Simulation summary

ε-InSe [P-6m2], -1% biaxial strain in the (0001) plane by PBE+D3(BJ) → volume 28.7 Å³ per atom
Ga3PAs2 [Cm, No. 8], -1.2% uniaxial strain along [001] by GFN1-xTB (tight binding) → volume 23.3 Å³ per atom
CdSn2O5 [Cmcm, No. 63], -4.5% biaxial strain in the (001) plane by GLLB-SC → calculated smallest direct gap 2.690 eV
SnReS2Se2 [P3m1, No. 156], -3% biaxial strain in the (0001) plane by DFT-LDA → density of states within about 0.4 eV of the Fermi level 0.547 states/eV per atom
Ru2B3 [P6_3/mmc, No. 194], +0.5% biaxial strain in the (0001) plane by PET-MAD-S 1.6 (machine-learned potential) → energy relative to the unstrained cell 0.884 meV/atom, mean in-plane stress, positive in tension 3.028 GPa
ZrTi3Te4P2, 2D slab, +4.5% biaxial strain in its plane by PW91 → work function 5.10 eV
Ti3ReS8 [P-6m2] by PBE+D3(BJ) → energy of formation -1.07 eV per atom
Ba3HfTi2O9 [P-3m1, No. 164] by DFT (r2SCAN) → volume 13.3 Å³ per atom
CdZn5S3Se3 [Cm, No. 8], -1% biaxial strain in the (001) plane by DFT (PBEsol) → mean electron mass 0.13 electron masses
Ta3VO10 [Pm], at 5 GPa by DFT (PBEsol) → volume 13.0 Å³ per atom
SnSi4C5 [R3m], +1.6% uniaxial strain along [0001], other dimensions held by GFN1-xTB (tight binding) → mean electron mass 0.63 electron masses
ordered Cs0.5Rb0.5I [P-3m1, No. 164] by DFT (PBE) → lowest optical phonon at the zone centre (negative if imaginary) 39.15 cm⁻¹, mean electronic relative permittivity 2.720
NiAs-type CrTe [P6_3/mmc, No. 194] by DFT (PBEsol) → density of states within about 0.2 eV of the Fermi level 0.728 states/eV per atom, spin polarisation near the Fermi level 38.77 %, largest spin moment on one atom 3.023 μB [experimental value: ordered moment 2.45 μB (NiAs type, for Cr)]
Cs5Sr2As3 [I4/mmm, No. 139] by DFT-LDA (remark: doubtful: it includes the strain energy of another functional's geometry) → energy of formation -0.60 eV per atom
TiO2 [P42/nmc] by HSEsol → calculated smallest direct gap 3.913 eV [experimental value: TiO2 (anatase, I41/amd): smallest direct gap 3.5 eV]
ordered In0.75Ga0.25P [Amm2, No. 38], +2.25% shear strain between [100] and [010] by HSE06@PBE → calculated band gap 1.30 eV [experimental value: In0.75Ga0.25P (P63mc): band gap 1.6 eV (nanostructure, 10 K, photoluminescence assigned to band-to-band emission)]